First-principles data

sodium hexafluorogallate (space group Fm3̄m) by PBEsol -> volume 13 Å³ per atom
ordered ZnS₀.₅Te₀.₅ (space group R3m) by MACE-MPA-0 (machine-learned potential) -> volume 25 Å³ per atom
silica (space group R32) by PBE -> volume 16 Å³ per atom; vs lab value: SiO2 (P3221): volume 12.56 Å³/atom (diffraction)
scandium gallium oxide ScGaO₃ (space group P6₃/mmc), [0001] axis strained uniaxially by +1% by PBEsol -> volume 11 Å³ per atom
intermetallic MnRhNiSn (space group F4̄3m), biaxially strained by +1% in the (111) plane by PBEsol -> volume 14 Å³ per atom
cubic perovskite potassium cadmium fluoride by PBEsol+D3(BJ) -> volume 17 Å³ per atom; vs lab value: KCdF3 (Pnma): volume 16.13 Å³/atom (diffraction)
zirconium tantalum carbide ZrTa₂C₃ (space group C2/m), biaxially strained by +0.75% in the (001) plane by MACE-MPA-0 (machine-learned potential) -> volume 12 Å³ per atom
intermetallic Na₄CdTl₃ (space group P4̄m2), biaxially strained by -3% in the (100) plane by revPBE -> volume 27 Å³ per atom
intermetallic NiPd (space group R3̄m) by EAM (force field) -> volume 13 Å³ per atom
Zr₂MgN₃Cl (space group P4/mmm) by PBEsol -> volume 14 Å³ per atom
Ru2RhNiAl4 (space group R-3m), -1% uniaxial strain along [0001] by PBE -> volume 13 Å³ per atom
rock-salt neodymium monosulfide by PBE+U -> volume 24 Å³ per atom; vs lab value: volume 23.03 Å³/atom (diffraction)
ordered WS₀.₂₅Se₁.₇₅ (space group Cm), [100] axis strained uniaxially by +3% by PET-MAD-S 1.6+D3(BJ) (machine-learned potential) -> volume 21 Å³ per atom
cubic BaTiO3 (space group Pm-3m), +2.4% biaxial strain in the (001) plane by PBEsol -> volume 13 Å³ per atom; vs lab value: unstrained BaTiO3 (Pm-3m): volume 12.86 Å³/atom (diffraction)
zinc-blende ZnSe (space group F4̄3m) by PBE -> volume 24 Å³ per atom; vs lab value: volume 22.76 Å³/atom (diffraction)
6H-cadmium iodide (space group P3̄m1), biaxially strained by +1.5% in the (0001) plane by PET-OMAD-S+D3(BJ) (machine-learned potential) -> volume 33 Å³ per atom; vs lab value: unstrained CdI2 (P3m1): volume 35.45 Å³/atom (diffraction)
Zn3Ga (space group Immm), +2% biaxial strain in the (001) plane by MACE-MPA-0 (machine-learned potential) -> volume 17 Å³ per atom
titanium tantalum carbide TiTaC₂ (space group P4/mmm) by PBEsol -> volume 10 Å³ per atom
cesium manganese telluride Cs₂MnTe₂ (space group Ibam), [010] axis strained uniaxially by -1.5% by MACE-MPA-0 (machine-learned potential) -> volume 44 Å³ per atom; vs lab value: unstrained Cs2MnTe2 (Ibam): volume 43.20 Å³/atom (diffraction)
Ni2AlAs (space group Pmc21) by PW91 -> volume 14 Å³ per atom
WCu (space group Cmme) by PET-OMat-S (machine-learned potential) -> volume 14 Å³ per atom
AlNbO4 (space group Pbcn) by PBEsol -> volume 10 Å³ per atom
Ta3NbC4 (space group C2/m) by PET-OMat-S (machine-learned potential) -> volume 11 Å³ per atom
ordered Sn₀.₅Ge₀.₅O₂ (space group Pmn2₁), biaxially strained by -1% in the (010) plane by SevenNet-0+D3(BJ) (machine-learned potential) -> volume 11 Å³ per atom
ordered Si₀.₅Sn₀.₅ (space group Pmma) by LAK -> volume 28 Å³ per atom
Fe7Co (space group Cmmm) by MEAM (force field) -> volume 12 Å³ per atom
Pt₂Pd₃Ge₂Sn₃ (space group P3m1), at p = 6 GPa by LDA -> volume 18 Å³ per atom
ordered Mg₀.₅Zn₀.₅Se (space group R3̄m) by PET-MAD-S 1.6 (machine-learned potential) -> volume 20 Å³ per atom
ferroelectric lithium niobate, biaxially strained by -2.4% in the (112̄0) plane by PBE -> volume 11 Å³ per atom; vs lab value: unstrained LiNbO3 (R3c): volume 10.61 Å³/atom (293 K, diffraction)
PbSi₂CGe₂ (space group P3m1) by PBE -> volume 19 Å³ per atom
intermetallic Ru₂Ir₂Cu₃Al₇ (space group P4mm) by PBE -> volume 14 Å³ per atom
intermetallic Co₂Pt₂PdNi (space group C2/m) by EAM (force field) -> volume 13 Å³ per atom